Calculated properties

NiAs-type BiPt [P6_3/mmc]; PET-OMat-S (machine-learned potential); average volume per atom: 23.6 Å³ per atom [measured: volume 22.13 Å³/atom (diffraction)]
Ga1 Sc3 Si1 [Pm-3m]; rev-vdW-DF2; average volume per atom: 24.1 Å³ per atom
Ge4 S1 Te3 [Pm], +4.5% biaxial strain parallel to (010); DFT (LDA); average volume per atom: 25.9 Å³ per atom
Al3 La2 O9 Sc1 [Cmmm], under 2 GPa pressure; DFT-PBE; average volume per atom: 10.6 Å³ per atom